[DFT-PBEsol] NbMnCoGa [F-43m], (110) surface, 10.4 Å film: computed E_g = 0.00 eV
[HSE06+D3(BJ)] As4 Bi3 Sb1 Se4 [Cm] (remark: doubtful: it includes the strain energy of another functional's geometry): alloy formation enthalpy from the C2/m parent compounds BiAsSe and SbAsSe = 2.144 meV/atom
[DFT-r2SCAN] Co1 O2 Pt1 [R-3m], Sb substitutional on Co, on 1 of 7 sublattice sites: length of lattice vector a = 2.875 Å, unit-cell parameter c = 18.03 Å, ⟨d_NN⟩ (dopant site, 6-fold coordination) = 1.999 Å, change in cell volume per atom = 5.173 %
[DFT-HSE06] As2 Ga2 In5 Sb5 [Cm], Mg substitutional on In (site 3 of 5), on 1 of 15 sublattice sites: DOS near E_F (about ±0.4 eV) = 0.120 states/eV per atom
[TASK] chalcostibite CuSbS2: computed E_g = 1.32 eV [lab value: optical gap = 1.5 eV (surface oxidised to antimony oxide, optical measurements)]
[DFT-PBEsol] Bi1 Co1 O3 [Pnma]: computed E_g = 0.00 eV [lab value: Bi1 Co1 O3 (tetragonal perovskite, P4mm): band gap = 1.7 eV (powder, soft X-ray emission and absorption)]
[PET-MAD-S 1.6+D3(BJ) (machine-learned potential)] Ba2AuP [Fm-3m], (110) surface, 13.8 Å film: γ_surf = 0.72 J/m²
[evGW0@r2SCAN] K2Pt [Fm-3m], (111) surface, 8.6 Å film: computed E_g = 3.02 eV